DFT results

## Mg2Mn3O8 in Pmn21, #31
r²SCAN+U results
volume: 10 Å³ per atom

## TlIn2Br2Cl in I4/mmm, #139
r²SCAN+rVV10 results
volume: 34 Å³ per atom

## barium zirconium borate in R-3c, #167
r²SCAN results
volume: 13 Å³ per atom
experiment: BaZr(BO3)2 (R3c): volume 13.07 Å³/atom (diffraction)

## Sc3InO in Cm
r²SCAN results
volume: 19 Å³ per atom

## Ni2RuPt in I-4m2
r²SCAN results
volume: 13 Å³ per atom

## C4H6I2S3 in P21/c, #14
r²SCAN+rVV10 results
volume: 16 Å³ per atom

## SrLaSn2 in Pmc21
r²SCAN results
volume: 33 Å³ per atom

## Mg4NiAu3 in P4/mmm, #123
r²SCAN results
volume: 17 Å³ per atom